[vdW-DF-C09] Sc2RuAu (Fm-3m): C44 = 64.11 GPa, ν_VRH = 0.379, isotropic aggregate VP = 4.686 km/s, aggregate shear-wave velocity VS = 2.072 km/s, ΘD (elastic) = 269.9 K
[LDA] trigonal Co₇Cu₅ (P3m1, no. 156), at the lattice parameters of Rh₅Co₇: theoretical E_gap = 0.00 eV
[optB88-vdW] monoclinic NiCa₂N₂ (C2/m, no. 12): electronic density of states near the Fermi level (within about 0.2 eV) = 0.382 states/eV per atom
[HSE06] Ta6VCrMn8 (I4/mmm): electronic density of states near the Fermi level (within about 0.4 eV) = 0.298 states/eV per atom, shear modulus (VRH average) = 153.2 GPa, modulus of elasticity (Hill average) = 384.0 GPa, C11 = 447.5 GPa, C12 = 193.3 GPa, C13 = 129.5 GPa
[PBEsol+DMFT] LiMnPO (Pmma): largest paramagnetic-state d-shell local moment at long times = 3.111 μB, max. instantaneous d moment = 3.349 μB
[revTPSS] orthorhombic Cu₂GeSe₃ (Cmc2₁, no. 36), under biaxial strain of -1.5% in the (010) plane (remark: doubtful: the gap is so narrow that the bands may be crossed or inverted): theoretical lowest direct bandgap = 0.132 eV [expt.: unstrained Cu2GeSe3 (Imm2): band gap 0.8 eV (thermal gap)]
[optPBE-vdW] monoclinic ZnBeTe₂ (Pm, no. 6): theoretical lowest direct bandgap = 1.928 eV
[PBEsol] IrSn4 (Ccce), +2% uniaxial strain along [001]: atomic volume = 22.9 Å³/atom [expt.: unstrained IrSn4 (I41/acd): volume 22.66 Å³/atom (diffraction)]
[PBEsol] orthorhombic SnCs₂F₂Br₂Cl₂ (Fmmm, no. 69): atomic volume = 30.8 Å³/atom
[r2SCAN+D3(BJ)] tetragonal NbF₅ (P4/n, no. 85): atomic volume = 13.2 Å³/atom [expt.: NbF5 (C2/m): volume 14.72 Å³/atom (diffraction)]
[LDA+SOC] Hf2Al (Cmcm): electronic density of states near the Fermi level (within about 0.2 eV) = 0.814 states/eV per atom
[PBEsol] tetragonal In₃Ru (P4₂/mnm, no. 136), under biaxial strain of +3% in the (110) plane: elastic strain energy = 20.40 meV/atom, average of the two in-plane principal stresses (tension taken as positive) = 4.778 GPa